Simulation summary

HgCd2O3 (R-3m) by GW (G0W0 from r²SCAN) -> theoretical band gap E_g 1.41 eV
marcasite-type RuSb2, on the r2SCAN structure by G0W0 from HSE06 -> theoretical band gap E_g 0.50 eV; vs experiment: band gap = 0.29 eV (marcasite, single crystal, electrical resistivity)
Rb5P2Br2 (Cmce) by HSE06 -> theoretical band gap E_g 0.72 eV
sulvanite (Cu3VS4) by GW (G0W0 from r²SCAN) -> theoretical band gap E_g 1.98 eV; vs experiment: band gap = 1.3 eV (infrared absorption edge)
tetragonal AgInSe2 by GW (G0W0 from r²SCAN) -> theoretical band gap E_g 1.05 eV; vs experiment: band gap = 1.24 eV (chalcopyrite, direct)
RhPSe (P2_13) by GW (G0W0 from r²SCAN) -> theoretical band gap E_g 1.63 eV
CrON (C2/m) by HSE06 -> theoretical band gap E_g 1.23 eV
La2Ti2O7 (P2_1), on the r2SCAN structure by G0W0 from r²SCAN -> theoretical band gap E_g 4.61 eV; vs experiment: band gap = 3.8 eV (monoclinic perovskite)
Sr2CoTiO6 (P4/mmm) by HSE06 -> theoretical band gap E_g 0.00 eV
AgIO3 (Pca21), on the r2SCAN+rVV10 structure by G0W0 from PBE -> theoretical band gap E_g 4.10 eV; vs experiment: band gap = 3.4 eV (approximate value)
NaLi2HfF8 (I-4) by HSE06 -> theoretical band gap E_g 0.18 eV
jeppeite (K2Ti6O13) (C2/m), on the r2SCAN structure by G0W0 from PBE -> theoretical band gap E_g 4.57 eV; vs experiment: band gap = 3.5 eV (powder)
LaCuOSe (P4/nmm), on the r2SCAN structure by G0W0 from r²SCAN, plus r²SCAN's shift by spin-orbit coupling -> theoretical band gap E_g 2.77 eV; vs experiment: band gap = 2.82 eV (tetragonal, direct)
La3BiO6 (R-3) by GW (G0W0 from r²SCAN) -> theoretical band gap E_g 4.31 eV
Y2NiP (P21/m) by r2SCAN -> theoretical band gap E_g 0.00 eV
BaSrCu2S2F2 (P4mm) by GW (G0W0 from r²SCAN) -> theoretical band gap E_g 3.18 eV